Computed values

## CaGdSb (I4/mmm)
r2SCAN meta-GGA results
mass per unit volume: 5.74 g/cm^3
E_hull (compound itself excluded from the hull): 16 meV/atom
crystal binding energy relative to isolated atoms: 3.90 eV/atom
total density of states (TDOS) at E_F: 0.49 per eV per atom

## La₂FeAlO₆ (P2₁/c)
r2SCAN+U results
volume: 11.6 Å³/atom

## Sr₂CuGaO₃S (P4/nmm)
Boltzmann equation in r2SCAN+rVV10 results
coherence fraction κ_C/(κ_P + κ_C) at 300 K from r2SCAN BTE calculations: 10.71 %
lattice thermal conductivity anisotropy ratio κ_max/κ_min at 300 K (BTE, r2SCAN): 2.36
300 K lattice thermal conductivity (LTC) in the lowest-κ direction from r2SCAN Boltzmann transport calculations: 1.71 W m⁻¹ K⁻¹
mean relative phonon linewidth at 300 K (BTE, r2SCAN): 4.17 %
Tr(κ_L)/3 at 300 K from DFT (r2SCAN) and the Boltzmann transport equation: 3.25 W m⁻¹ K⁻¹

## Ge₂SeS (P2₁/m)
r2SCAN+rVV10 results
mass per unit volume: 4.77 g/cm^3
E_hull (compound itself excluded from the hull): 30 meV/atom
crystal binding energy relative to isolated atoms: 3.70 eV/atom

## inverse spinel Zn₂SnO₄ (Imma)
r2SCAN meta-GGA results
r2SCAN electronic dielectric constant: 4.05
experiment: Zn2SnO4 (Fd-3m): electronic permittivity = 4.06 (film, optical reflectance)

## SrSn₃Te₄ (Pm3̄m)
r2SCAN+rVV10 results
mass per unit volume: 5.96 g/cm^3
crystal binding energy relative to isolated atoms: 3.49 eV/atom

## Mo₁₂NiSi₃ (Pmmm)
r2SCAN meta-GGA results
shear modulus μ: 139 GPa
modulus of elasticity: 354 GPa

## Ba7SrTi8O24 (I4mm)
MPB, on r2SCAN with the gap of HSE06 results
lower wavelength bound of a waveguide's anomalous-dispersion regime: 676 nm

## nevskite (BiSe)
r2SCAN+rVV10 results
net magnetization: 0.00 μB/atom

## Li₅AsS₄Br₂ (Amm2)
r2SCAN with independent particles and HSE06's gap, at 589 nm results
birefringence at 589 nm (if below the direct band gap): 0.070
n at 589 nm (for ħω < direct E_g): 2.10

## NaAg₈Al₄ (I4/mmm)
r2SCAN meta-GGA results
v_F (rms): 9.12 10⁵ m/s
ħω_p,a: 5.35 eV
ω_p (E ∥ b): 5.35 eV
c-axis plasma energy ħω_p: 4.73 eV

## Cs₄P₂Se₉ (C2/c)
r2SCAN meta-GGA results
mass per unit volume: 3.95 g/cm^3
E_hull (compound itself excluded from the hull): -6 meV/atom
crystal binding energy relative to isolated atoms: 2.99 eV/atom

## Sc₃MgC₄ (Immm)
anisotropic Eliashberg theory in r2SCAN results
anisotropic Eliashberg T_c (r2SCAN, with any spin-orbit correction): 0.1 K

## Ba₃Lu₄O₉ (R3)
r2SCAN+rVV10 results
shear modulus μ: 59 GPa
modulus of elasticity: 152 GPa

## Cd₄ZnTe₅ (R3m), start: r²SCAN
G₀W₀@r2SCAN results
smallest direct quasiparticle gap from G0W0 on top of r2SCAN: 1.71 eV
E_g,dir − E_g (G0W0 on r2SCAN): 0.00 eV
experiment: Cd0.8Zn0.2Te (alloy, F-43m): optical gap = 1.57 eV (300 K, transmission cut-on energy, optical transmission)

## AgNbO₃ (Pm3̄m)
r2SCAN meta-GGA results
r2SCAN electronic dielectric constant: 6.75

## GaTe (R3̄m)
HSE06+D3 results
heat of formation: -0.39 eV/atom
experiment: GaTe (C2/m): formation enthalpy = -78 kJ/mol (298 K, calorimetry)

## MoOF₃ (P2₁/c)
HSEsol results
volume: 14.5 Å³/atom

## InAlN2 (Pna21)
r2SCANh results
heat of formation: -0.86 eV/atom

## RuAs₁₂O₂₀ (I23)
r2SCAN, without spin-orbit coupling, over all directions results
average electron effective mass: 5.56 mₑ

## Y₃ScO₆ (R3̄)
r2SCAN+rVV10 results
B_0: 159 GPa

## antifluorite Mg₂Si
r2SCAN meta-GGA results
κ_L along the highest-κ direction at 300 K (r2SCAN, BTE): 12.44 W m⁻¹ K⁻¹
r2SCAN isotope effect P = (κ_pure − κ_nat)/κ_nat on the lattice thermal conductivity at 300 K: 8.7 %

## Hf₃Cu₄Ga₄ (Immm)
r2SCAN meta-GGA results
bulk resistivity at room temperature: 27.4 micro-ohm cm

## Mg₄ZnSe₅ (I4̄), bands: hse06, direction: fastest, kelvin: 300, field: 100, length: 50
ensemble Monte Carlo (on r2SCAN's valleys corrected by HSE06) results
maximum of the electron velocity–field curve: 1.76 10⁷ cm/s
applied field needed to bring electrons to 90% of their highest drift velocity: 59 kV/cm
field E_p at the maximum of the electron velocity-field characteristic: 77 kV/cm
percentage fall in electron velocity from its maximum on doubling the field: 28 %
electron v_d (100 kV/cm): 1.63 10⁷ cm/s
mean electron energy ⟨E⟩ (F = 100 kV/cm): 0.536 eV

## SbO(PO₄) (C2/c)
HSE06 hybrid DFT results
calculated min. direct gap: 4.90 eV

## CaTi(BO3)2 (R-3)
r2SCAN meta-GGA results
mass per unit volume: 3.27 g/cm^3
E_hull (compound itself excluded from the hull): 4 meV/atom
crystal binding energy relative to isolated atoms: 6.64 eV/atom

## MgHgZn₂S₄ (I4̄), temperature: 300
r2SCAN meta-GGA results
κ_L along the highest-κ direction at 300 K (r2SCAN, BTE): 3.48 W m⁻¹ K⁻¹
average LTC at 300 K excluding isotope scattering, from r2SCAN Boltzmann transport calculations: 3.37 W m⁻¹ K⁻¹
fractional four-phonon contribution to the inverse lifetime of heat-carrying phonons at 300 K from Boltzmann transport theory at the r2SCAN level: 24.0 %
r2SCAN BTE mean free path Λ_50 at 50% thermal conductivity accumulation at 300 K: 115.4 nm
a-axis lattice thermal conductivity at 300 K (r2SCAN, phonon BTE): 3.48 W m⁻¹ K⁻¹
b-axis lattice thermal conductivity at 300 K from the Boltzmann transport equation with r2SCAN: 3.48 W m⁻¹ K⁻¹

## double perovskite Ba₂MnWO₆ (Fm3̄m)
HSE06 hybrid DFT results
phonon MFP at 50% of cumulative κ_L at 300 K from the HSE06 Boltzmann transport equation: 8.2 nm
relative contribution of four-phonon processes to the scattering of heat-carrying modes at 300 K, from the Boltzmann transport equation with HSE06: 15.3 %

## tetradymite Bi₂Te₂S
vdW-DF-cx results
volume: 31.0 Å³/atom
experiment: volume = 32.48 Å³/atom (diffraction)

## wurtzstannite Cu₂ZnSiSe₄, gap: own, wavelength: 589, thickness: 500
r2SCAN with independent particles and r2SCANh's gap, where absorption reaches 1 per μm results
photon energy at which the absorption coefficient reaches 1 μm⁻¹: 1.86 eV

## Cs₂TeO₃ (P321)
HSE06 hybrid DFT results
net magnetization: 0.00 μB/atom

## Ba2LuNbO6 (Fm-3m)
r2SCAN meta-GGA results
mass per unit volume: 7.19 g/cm^3
E_hull (compound itself excluded from the hull): -85 meV/atom
crystal binding energy relative to isolated atoms: 6.60 eV/atom